Simulation summary

crystal & symmetry & case & functional & result & observed \\
\hline
Si2CGe & No. 26 & Al_Si defect (site 1 of 4), substituted fraction x = 1/16 & r²SCAN & substitutional energy -0.8 eV & - \\
UTi2O6 & C2/m & - & GGA-PBEsol & V/N 12 Å^3/atom & volume = 12.45 Å³/atom (diffraction) \\
VCo3 & No. 221 & Pt_V defect, substituted fraction x = 1/8 & r²SCAN & substitutional energy 2.2 eV & - \\
Ca5Bi2O2 & No. 123 & - & MS0 & formation energy from the elements -1.8 eV atom⁻¹ & - \\